In experiments on unstrained MgO6Sr2W (I4/m), the highest zone-centre phonon is 857 cm⁻¹ (powder, Raman). GGA-PBE gives double perovskite MgO₆Sr₂W [I4/m] (+1% biaxial strain parallel to (001)) (remark: without LO-TO splitting) a highest phonon wavenumber at q = 0 (without LO–TO splitting) of 806 cm⁻¹.

WC predicts that HgI₃K [Pm3̄m] has a D(E) averaged from about 0.2 eV below to about 0.2 eV above E_F of 0.368 states/eV per atom.

rSCAN predicts that RuSi [F-43m] (remark: doubtful: it includes the strain energy of another functional's geometry) has a relative energy vs. the P213 polymorph of 918.9 meV/atom.

DFT-LDA predicts that Ge₂SbScTe₅ [P3m1] (remark: doubtful: it includes the strain energy of another functional's geometry) has a ΔH_f of -0.39 eV atom⁻¹.

GGA-PBEsol gives InBAsSb [R3m] (at 2 GPa) a calculated bandgap energy of 0.00 eV.

GGA-PBEsol predicts that HfN₃TiZr [Imm2] (-1.5% [100] uniaxial strain) has a mean atomic volume of 10.8 Å3/atom.

SevenNet-0 (machine-learned potential) predicts that CoGe₄NiPd₂ [Pm] (remark: doubtful: it relaxed to a cell whose proportions differ from the given one's by over 8%) has a lowest zone-centre optic mode frequency (negative when imaginary) of 50.39 cm⁻¹.

r²SCAN+D3(BJ) gives SSeSn [P2/m] a unit cell dimension a of 6.118 Å, a cell parameter along the b axis of 3.744 Å, a lattice constant c of 6.471 Å, a crystal density of 5.148 g/cm3, a mean nearest-neighbour (NN) spacing of 2.622 Å and a lattice parameter β (conventional cell) of 90.74 degrees.

DFT-LDA gives O₆Ti₂Zr [C2] (-0.75% biaxial strain parallel to (100)) a calculated bandgap energy of 3.68 eV.

GGA-PBEsol predicts that a sheet of Hf2ZrS3Se3 (+2% uniaxial strain along a shortest lattice vector) has an EA of 5.14 eV.

DFT-LDA gives a two-dimensional (2D) nanosheet of CIY (uniaxial ΔL/L_0 = +4.5% along the in-plane direction orthogonal to a shortest lattice vector) an in-plane transverse strain of -0.478 %.

PET-OMat-S (machine-learned potential) gives N₅Nb₃TaV [Cm] a B_0 of 325 GPa.

GFN1-xTB (tight binding) gives Ga3Al3NP5 [Pmm2] a shear modulus (VRH average) of 37.41 GPa and an isotropic Young's modulus in the Voigt–Reuss–Hill (VRH) scheme of 95.66 GPa.

EAM (force field) gives Al₄Co [I4/m] (-0.8% [001] uniaxial strain) an E_strain of 0.273 meV/atom and a stress along the uniaxial loading direction (positive for tension) of -0.698 GPa.

GGA-PBEsol gives Li₃O₈PdRu₃ [R3̄m] a net spin moment of 0.20 Bohr magnetons per atom.

PBE+D3(BJ) gives Bi₆Se₅Te [P3m1] a unit cell dimension a of 4.253 Å, a lattice constant c of 22.86 Å, a crystal density of 8.237 g/cm3 and a mean nearest-neighbour (NN) spacing of 2.966 Å.

r²SCAN gives Ge₃NiPt₇Si₅ [Pm] a calculated bandgap energy of 0.00 eV.

As measured, O3RuSr (Pnma) has a saturation moment per atom of 0.32 μB. MS2 predicts that cubic perovskite O₃RuSr (remark: doubtful) has a net spin moment of 0.40 Bohr magnetons per atom.

GGA-PBE predicts that In₂N₃Y [P3̄m1] (remark: without LO-TO splitting) has a highest phonon wavenumber at q = 0 (without LO–TO splitting) of 546 cm⁻¹.

Measurements on CoGaNd3S7 (P63) find a = 9.82 Å (powder XRD). GGA-PBE predicts that CoGaNd₃S₇ [P6₃] has a unit cell dimension a of 9.825 Å and a lattice constant c of 6.245 Å.

r²SCAN predicts that ordered PdSn₀.₅Si₀.₅ [Pmn2₁] has a mean atomic volume of 17.1 Å3/atom.

PET-OMAD-S (machine-learned potential) gives TaNbN2 [P4/mmm] a stiffness matrix element C44 of 110.7 GPa, a Poisson's ratio (Voigt–Reuss–Hill average) of 0.308, a longitudinal sound velocity v_l (polycrystalline) of 6.829 km s⁻¹, an aggregate shear-wave velocity V_S of 3.595 km s⁻¹ and a Debye temperature from elastic wave velocities of 546.8 K.

MACE-MPA-0 (machine-learned potential) predicts that KBiS2 [R-3m] has a lowest zone-centre optic mode frequency (negative when imaginary) of 68.79 cm⁻¹.

GGA-PBE gives Au₂Li [P6/mmm] a mean atomic volume of 18.1 Å3/atom.